Simulation summary

With DFT-PBE, we obtain for rhombohedral LaGaO3 (R-3c starting geometry) a volume per atom of 12.1 Å3/atom. As measured, it has a volume of 11.91 Å³/atom (diffraction).
Calculations on alpha-MoO3 [Pnma] (uniaxial strain ∥ [100]: +1%) with DFT (LDA) yield a volume per atom of 12.0 Å3/atom. Experiment gives unstrained MoO3 (Pnma) a volume of 12.68 Å³/atom (diffraction).
Calculations on Co2AgPd [P-6m2] (+1.6% uniaxial strain along [1-100]) with EAM (force field) yield a volume per atom of 13.8 Å3/atom.
Calculations on NbPO5 [C2/c] with DFT-r2SCAN yield a volume per atom of 12.7 Å3/atom. Experimentally, NbPO5 (P4/n) has a volume of 11.97 Å³/atom (298 K, diffraction).
With PET-OMat-S (machine-learned potential), we obtain for LiAgIn2S4 [I-4] a volume per atom of 24.3 Å3/atom.
Calculations on Ca2SSe [P-6m2] with PET-MAD-S 1.6 (machine-learned potential) yield a volume per atom of 30.1 Å3/atom.
Calculations on Co2NiAg [P3m1] (uniaxial strain ∥ [0001]: +0.5%) with PET-OMat-S (machine-learned potential) yield a volume per atom of 12.7 Å3/atom.
Calculations on AuAg2Sn [Fm-3m] with SCAN yield a volume per atom of 18.8 Å3/atom.
With SevenNet-l3i5 (machine-learned potential), we obtain for rhombohedral LaAlO3 [R-3c] a volume per atom of 11.1 Å3/atom. When LaAlO3 (R-3c) is measured, the volume is 11.05 Å³/atom (diffraction).
Calculations on PbGeSSe [R3m] with DFT-PBE yield a volume per atom of 25.3 Å3/atom.
Calculations on ZrSiO4 [C2] with rigid-ion Morse (force field) yield a volume per atom of 24.3 Å3/atom. In the lab, ZrSiO4 (I41/amd) shows a volume of 10.91 Å³/atom (diffraction).
With DFT-PBE, we obtain for rock-salt HfC [Fm-3m] (-2% uniaxial strain along [001]) a volume per atom of 12.5 Å3/atom.